| Formula | Space group | System | Theory | Remark | Result | lab value |
|---|---|---|---|---|---|---|
| hexagonal Zr3Al3C5 | #194 | +3% [0001] uniaxial strain, lateral dimensions fixed | SevenNet-l3i5 (machine-learned potential) | - | E(ε) − E(0) 10.13 meV/atom; uniaxial stress (tension positive) 8.542 GPa | - |
| Mg2HfTiO6 | Fm-3m | - | AM05 | - | electron effective mass 0.28 mₑ | - |
| monoclinic SiGe | #8 | - | HSEsol | - | calculated bandgap 1.02 eV | Si0.5Ge0.5 (alloy, amorphous): optical gap 1.43 eV (film, hydrogenated a-Si,Ge:H, about 50 at.% Ge, magnetron sputtered, Tauc plot) |
| trigonal GaSc2BN4 | #156 | - | PET-OMat-S (machine-learned potential) | - | volume 12.0 Å3/atom | - |
| Heusler Co2MnGa | Fm-3m | - | DFT-r2SCAN | - | total magnetic moment per atom 1.08 Bohr magnetons per atom | saturation moment per atom 1.012 μB (L21 full Heusler (Cu2MnAl type), magnetometry) |
| trigonal CoCu | #156 | cell parameters taken from CoAl | revTPSS | - | total magnetic moment per atom 0.88 Bohr magnetons per atom | - |
| cubic HfSiO4 | #216 | (001) in-plane biaxial strain of +2%, no out-of-plane cell relaxation | DFT-PBE | - | lowest Γ-point phonon frequency excluding acoustic modes (imaginary reported as negative) 121.5 cm^-1; mean clamped-ion dielectric constant 2.243 | unstrained HfSiO4 (phase not stated): electronic permittivity 3.8 |
| ZrSi2O6 | C222 | +1.5% biaxial strain in the (001) plane | PBE0@PBE | - | calculated bandgap 7.47 eV | - |
| trigonal CdZnS2 | #156 | - | PET-OMat-S (machine-learned potential) | - | lowest Γ-point phonon frequency excluding acoustic modes (imaginary reported as negative) 55.57 cm^-1 | - |
| ScBN2 | P3m1 | - | SCAN | doubtful | electron effective mass 0.87 mₑ | - |
| GaTaCl8 | P2 | - | DFT-PBE | doubtful | electron effective mass 4.15 mₑ | - |
| hexagonal Li8SiO6 | #185 | - | MACE-MPA-0+D3(BJ) (machine-learned potential) | - | formation energy from the elements -2.37 eV per atom | - |